## CaAg2Ge2 (space group No. 139), biaxial ε∥ = +3%, (001) plane
GGA-PBEsol results
atomic volume: 20.4 A^3/atom
lab value: unstrained CaAg2Ge2 (I4/mmm): volume = 20.49 Å³/atom (diffraction)

## Ca2CO4 (space group Pnma), on the lattice of Ca2SiO4
r²SCAN results
mean NN distance: 1.690 angstrom
mean C-site bond distance (CN = 4): 1.433 angstrom

## Rb2TaNbO6 (space group Imm2), on the lattice of K2TaNbO6
AM05 results
calculated smallest direct gap: 1.991 eV

## Ba3CaIr2O8 (space group No. 164)
HSE results
remark: doubtful: it includes the strain energy of another functional's geometry
formation enthalpy: -1.76 eV/atom

## Rb2SnSb2 (space group No. 72)
GGA-PBEsol results
atomic volume: 42.3 A^3/atom

## rhombohedral barium bismuthate, ε = -3% along [0001], all other strain components zero
HSE results
mean NN distance: 2.234 angstrom
shortest Bi–neighbor distance in the first coordination shell: 2.096 angstrom
maximum first-shell Bi–neighbour separation r_max: 2.285 angstrom

## LiAuAl2Se4 (space group No. 121)
HSE03 results
remark: doubtful
directionally averaged hole effective mass (harmonic mean): 0.836 m_0

## MnIrNiAl (space group No. 47)
MS-B86bl results
remark: doubtful: it relaxed to a cell whose proportions differ from the given one's by over 8%
DOS near EF (about ±0.2 eV): 0.389 states/eV per atom
mean carrier speed at the Fermi energy: 4.351 10⁵ m/s
spin polarisation of the electronic states near the Fermi level: 8.01 %
largest on-site spin moment: 3.678 μB

## BaHfAsPO8 (space group Cm), +2.4% biaxial strain in the (100) plane
r²SCAN results
atomic volume: 15.8 A^3/atom

## Te2PtS6 (space group C2/m), +1.5% uniaxial strain along [010], other dimensions held
r2SCAN+D3(BJ) results
calculated smallest direct gap: 0.815 eV

## Cs2K4I5Br (space group No. 38), applied [001]–[010] shear of +1.8%
r²SCAN results
me*: 0.37 m_0

## ZnGa2S2TeSe (space group No. 1), ε = +1.6% along [001], all other strain components zero
RS-DDH results
calculated smallest direct gap: 2.397 eV
median optical transition energy: 5.974 eV

## AgNiCuAl (space group No. 47)
revTPSS results
remark: doubtful: it includes the strain energy of another functional's geometry
formation enthalpy: -0.15 eV/atom

## Mn2PtPd (space group No. 47)
N12 results
remark: not the ground state
DOS near EF (about ±0.2 eV): 0.606 states/eV per atom
mean carrier speed at the Fermi energy: 4.287 10⁵ m/s
spin polarisation of the electronic states near the Fermi level: -46.04 %
largest on-site spin moment: 3.699 μB
lab value: Mn2PtPd (L1_0 (CuAu-I type), Pt/Pd disordered, P4/mmm): ordered moment = 4.093 μB (for Mn, 296 K, neutron powder diffraction)

## orthorhombic bismuth(III) selenide (space group No. 62)
r²SCAN results
me*: 0.30 m_0
lab value: Bi2Se3 (trigonal, R-3m): electron mass = 0.15 m_e (density-of-states)

## C6H14N8NiO2 (space group No. 14), pressure: 2 GPa
r2SCANh results
calculated smallest direct gap: 2.545 eV